diamond-cubic Ge in Fd-3m, (111) surface, 16.4 Å film, hydrogen-capped by GGA-PBEsol -> E_vac − E_VBM 4.4 eV
TlVC2 in R3m, (11-20) surface, 5.2 Å film by LDA -> E_vac − E_VBM 4.6 eV
InGaNAs in R3m, (11-20) surface, 5.4 Å film by GGA-PBEsol -> E_vac − E_VBM 4.6 eV
HfSSe in P2/m, sheet, 2 layers by GGA-PBEsol -> E_vac − E_VBM 5.7 eV
As3GaIn2, (11-20)-oriented film, ≈11-Å-thick layer, film plane {110} in the underlying cubic frame, outermost As exchanged for Sb by GGA-PBE -> E_vac − E_VBM 4.7 eV
fluorite-type barium chloride (111), t_film = 12.8 Å by GGA-PBEsol -> E_vac − E_VBM 7.1 eV
zinc-blende GeSi (110), hydrogen-terminated film, 5.9 Å thick by GGA-PBE -> E_vac − E_VBM 4.8 eV
gallium(III) phosphide (110), t_film = 5.8 Å by GGA-PBEsol -> E_vac − E_VBM 5.4 eV; vs observed: ionisation energy = 6.01 eV ((110) face)
tetragonal hafnium dioxide (100), t_film = 7.2 Å by HSE06@PBE -> E_vac − E_VBM 7.1 eV
MoS2Se2W, nanosheet, at an in-plane biaxial strain of +2.25% by r²SCAN -> E_vac − E_VBM 5.7 eV
baddeleyite (zirconium oxide), (010) facet, t_film = 10.5 Å by HSE06@PBE -> E_vac − E_VBM 4.8 eV
InGa2AlAs4 in R3m, (11-20) surface, 4.1 Å film by AM05 -> E_vac − E_VBM 5.2 eV
In2CTe in R3m, (11-20) surface, 6.0 Å film by PBE+D4 -> E_vac − E_VBM 4.6 eV
zirconium molybdate in P-3m1, #164, nanosheet, N = 2 layers by LDA -> E_vac − E_VBM 9.1 eV
CdI2-type hafnium diselenide, nanosheet, N = 5 layers by r²SCAN+rVV10 -> E_vac − E_VBM 5.8 eV
HfO4V (001) in P21, #4, t_film = 5.0 Å by HSE -> E_vac − E_VBM 4.6 eV